Calculations on Ga2PAs (#6) (+2.4% biaxial strain parallel to (010), zero out-of-plane strain) with GFN1-xTB (tight binding) yield an elastic strain energy of 11.65 meV atom⁻¹ and an average in-plane normal stress (+ tensile, − compressive) of 3.199 GPa.

Calculations on tantalum pentoxide (Ta2O5) (#65) (+2% biaxial strain parallel to (100), zero out-of-plane strain) with DFT (PBEsol) yield an elastic strain energy of 18.89 meV atom⁻¹ and an average in-plane normal stress (+ tensile, − compressive) of 10.73 GPa.

With MACE-MPA-0 (machine-learned potential), we obtain for Bi3AlO6 (R3) an average volume per atom of 14.7 Å³ per atom.

Calculations on SiSn (#69) (-3.6% biaxial strain parallel to (010), zero out-of-plane strain) with PET-OMat-S (machine-learned potential) yield a lowest q = 0 optical phonon frequency ν_opt (minus sign if imaginary) of 57.66 1/cm.

With MACE-MPA-0 (machine-learned potential), we obtain for NiCuAl (I-4m2) (remark: without LO-TO splitting) a highest phonon wavenumber at q = 0 (without LO–TO splitting) of 279 1/cm.

Calculations on DyY (#221) with PET-OMat-S (machine-learned potential) (remark: not the ground state) yield a formation energy from the elements of 0.13 eV atom⁻¹.

With DFT (PBEsol), we obtain for Ba3ZrTi2O9 (P4/mmm) (+3% shear strain between [110] and [001]) an elastic strain energy of 3.977 meV atom⁻¹ and a shear stress τ of 3.197 GPa.

Calculations on BaSrSn2Se6 (#44) with LAK (remark: doubtful: the gap is so narrow that the bands may be crossed or inverted) yield a calculated electronic band gap of 0.10 eV.

With DFT (PBE), we obtain for MgZnO2 (#156) (under biaxial strain of +1.5% in the (0001) plane) an elastic strain energy of 3.304 meV atom⁻¹ and an average in-plane normal stress (+ tensile, − compressive) of 2.810 GPa.

Calculations on a 2D form of bismuth sulfide (Bi2S3) (isotropic in-plane strain of +1%) with DFT (r2SCAN) yield an E_vac − E_VBM of 6.69 eV.

With DFT (PBEsol), we obtain for SrCaAsI (#25) an average volume per atom of 43.2 Å³ per atom.

With DFT (PBE), we obtain for antiperovskite Gd3AlC an average volume per atom of 24.1 Å³ per atom.

Calculations on PtAgCu2 (#123) with PET-OMAD-S (machine-learned potential) yield an average volume per atom of 13.5 Å³ per atom.

Calculations on SnGeHfSiO8 (Imm2) with SevenNet-l3i5 (machine-learned potential) yield an incompressibility of 218 GPa.

Calculations on Heusler MgNi2In (Fm-3m) (+1.5% biaxial strain in the (001) plane) with DFT (PBEsol) yield a total DOS at the Fermi energy of 0.611 states/eV per atom and a mean magnitude of the group velocity on the Fermi surface of 5.707 10⁵ m/s.

Calculations on a 2D form of Hf2PtS5Se with hybrid DFT (HSE06) (remark: doubtful) yield an E_vac − E_VBM of 6.56 eV.

With PET-OMat-S+D3(BJ) (machine-learned potential), we obtain for 3R-molybdenum disulfide (#160) (-1% strain applied along the [0001] axis) an average volume per atom of 17.3 Å³ per atom. Experimentally, unstrained MoS2 (R3m) has a volume of 17.73 Å³/atom (diffraction).

With PET-MAD-S 1.6 (machine-learned potential), we obtain for β-tin nitride (#176) an incompressibility of 116 GPa. In the lab, Sn3N4 (Fd-3m) shows a bulk modulus of 158 GPa (powder, high-pressure X-ray diffraction in argon).

Calculations on CeNi4Pb (#65) with DFT (PBE) yield a mass density of 9.890 g/cm3, a mean nearest-neighbor separation of 2.540 Å, an a of 5.134 Å, a unit-cell parameter b of 9.044 Å, a unit-cell edge length c of 4.209 Å and an average of the 8 shortest interatomic distances from the Pb site of 2.706 Å.

With DFT (PBEsol), we obtain for ScVMo2 (P2/m) (-1.5% biaxial strain in the (010) plane) a mean density of states in a window of roughly ±0.2 eV centred on E_F of 1.037 states/eV per atom, a mean magnitude of the group velocity on the Fermi surface of 3.771 10⁵ m/s, an elastic strain energy of 4.692 meV atom⁻¹ and an average in-plane normal stress (+ tensile, − compressive) of -2.929 GPa.

With HSE06@PBE, we obtain for HfZr3O8 (#25) (shear strain of +6.75% between the [100] and [010] directions) a calculated electronic band gap of 5.80 eV.

With DFT (r2SCAN), we obtain for Sr2TiSnO6 (#25) (remark: doubtful: it includes the strain energy of another functional's geometry) a formation energy from the elements of -2.99 eV atom⁻¹.

With WC, we obtain for Lu2Sc2Si3 (#187) (under 4 GPa pressure) a mean density of states in a window of roughly ±0.2 eV centred on E_F of 0.641 states/eV per atom.

With EAM (force field), we obtain for NiCu7 (Fm-3m) (-1% biaxial strain in the (001) plane) an elastic strain energy of 1.010 meV atom⁻¹ and an average in-plane normal stress (+ tensile, − compressive) of -1.425 GPa.